Computed values

Task: estimate the r2SCAN meta-GGA result for the PtRuW2 (100) surface in I4/mmm (thickness t = 5.8 Å).
Answer: N(E) within ~0.2 eV of EF 0.947 states/eV per atom

Q: What does HSE06 hybrid DFT give for the AuPd4W (110) surface in Pmmm (thickness t = 4.5 Å) (remark: doubtful: the average over energy may be far from the value at the Fermi level itself, and can even change the other way)?
A: The N(E) within ~0.2 eV of EF is 0.366 states/eV per atom.

Q: What does v2-sregTM give for the Sn2SrZn2 (010) surface in P21/m (thickness t = 4.5 Å) (remark: doubtful)?
A: The N(E) within ~0.2 eV of EF is 0.245 states/eV per atom.

Task: estimate the r2SCAN meta-GGA result for the Ag3LaZn2 (10-10) surface in P63/mmc (thickness t = 3.9 Å).
Answer: N(E) within ~0.2 eV of EF 0.582 states/eV per atom

Q: What does r2SCAN+SOC give for the GaRhRuZr (110) surface in F-43m (thickness t = 6.6 Å)?
A: The N(E) within ~0.2 eV of EF is 0.612 states/eV per atom.

Q: What does r2SCAN meta-GGA give for the Ge2Ru3Sc3Si (10-10) surface in P-62m (thickness t = 6.0 Å)?
A: The N(E) within ~0.2 eV of EF is 0.731 states/eV per atom.

Q: What does HSE06 hybrid DFT give for the Cu2GaY2 (110) surface in Cmmm (thickness t = 11.6 Å)?
A: The N(E) within ~0.2 eV of EF is 0.366 states/eV per atom.

Task: estimate the r2SCAN meta-GGA result for the C2TaZr (010) surface in C2/m (thickness t = 6.4 Å).
Answer: N(E) within ~0.2 eV of EF 0.507 states/eV per atom

Task: estimate the r2SCAN+SOC result for Ir3Rh in Pm-3m.
Answer: N(E) within ~0.2 eV of EF 0.974 states/eV per atom

Task: estimate the r2SCAN meta-GGA result for the NiPZr4 (101) surface in P4/mcc (thickness t = 4.1 Å).
Answer: N(E) within ~0.2 eV of EF 0.965 states/eV per atom

Task: estimate the HSE06 hybrid DFT result for a (110)-oriented film of PPtRu (≈8 Å thick, Pt → Ir substitution at the outermost Pt sites).
Answer: N(E) within ~0.2 eV of EF 0.395 states/eV per atom

Q: What does HSE06 hybrid DFT give for Cu4NiRh in P4/mmm?
A: The N(E) within ~0.2 eV of EF is 0.408 states/eV per atom.

Q: What does MVS give for the CuAl2-type BCr2 (101) surface (thickness t = 11.4 Å)?
A: The N(E) within ~0.2 eV of EF is 0.919 states/eV per atom.

Task: estimate the PBEsol+SOC result for CoNi in P-6m2.
Answer: N(E) within ~0.2 eV of EF 1.019 states/eV per atom, largest local magnetic moment (spin contribution) 1.655 μ_B and largest magnitude of the atomic orbital moment μL 0.066 μ_B
Experimentally, CoNi (alloy, Fm-3m) has an ordered moment of 1.8 μB (for Co, neutron diffuse scattering).

Q: What does GGA-PBEsol give for the AlIrLa (010) surface in Pnma (thickness t = 4.2 Å)?
A: The N(E) within ~0.2 eV of EF is 0.649 states/eV per atom.

Q: What does HSE06 hybrid DFT give for the AlGa2Ni4Y (10-10) surface in R-3m (thickness t = 3.5 Å) (remark: doubtful)?
A: The N(E) within ~0.2 eV of EF is 0.324 states/eV per atom.

Task: estimate the GGA-PBEsol result for the (010) surface of MgZn6Ga2 in Immm (3.7 Å film).
Answer: N(E) within ~0.2 eV of EF 0.445 states/eV per atom

Q: What does r2SCAN meta-GGA give for the Al2CoRu2 (001) surface in I4/mmm (thickness t = 14.0 Å) (remark: doubtful)?
A: The N(E) within ~0.2 eV of EF is 0.304 states/eV per atom and the spin polarization around the Fermi energy is -0.16 %.

Task: estimate the HSE06 hybrid DFT result for the ClCuI (100) surface in P-1 (thickness t = 8.1 Å).
Answer: N(E) within ~0.2 eV of EF 0.723 states/eV per atom

Q: What does optPBE-vdW give for the (001) surface of NbMo2 in I4/mmm (9.5 Å film)?
A: The N(E) within ~0.2 eV of EF is 1.689 states/eV per atom.

Task: estimate the optB86b-vdW result for a freestanding sheet of SeTeZr in P63mc (3 layers thick).
Answer: N(E) within ~0.2 eV of EF 0.242 states/eV per atom

Q: What does HSE06 hybrid DFT give for the BaCaCu2Si2 (11-20) surface in P-3m1 (thickness t = 6.1 Å)?
A: The N(E) within ~0.2 eV of EF is 0.357 states/eV per atom.

Q: What does r2SCAN meta-GGA give for the (100) surface of TiNi3Al4 in I4/mmm (9.7 Å film)?
A: The N(E) within ~0.2 eV of EF is 0.580 states/eV per atom, the spin polarization around the Fermi energy is 5.60 % and the largest local magnetic moment (spin contribution) is 1.265 μ_B.

Q: What does HSE06 hybrid DFT give for the Pt2Rh (101) surface in I41/amd (thickness t = 7.6 Å)?
A: The N(E) within ~0.2 eV of EF is 1.046 states/eV per atom.